Simulation summary

compound & space group & method & result & measured \\
\hline
CeNiC2 & Amm2 & HSE06+D3 & net moment 0.3 μB per atom & - \\
antimonselite (antimony(III) selenide) & - & SCAN & volume 28 Å³ per atom & volume = 26.92 Å³/atom (diffraction) \\
orthorhombic LiClO4 (lithium perchlorate) & #62 & DFT-HSE06 & calculated least direct gap 8.43 eV & - \\
KFeO2 & Pbca & optB88-vdW & energy of formation -1.8 eV per atom & formation enthalpy = -691 kJ/mol (298 K, thermochemical tables) \\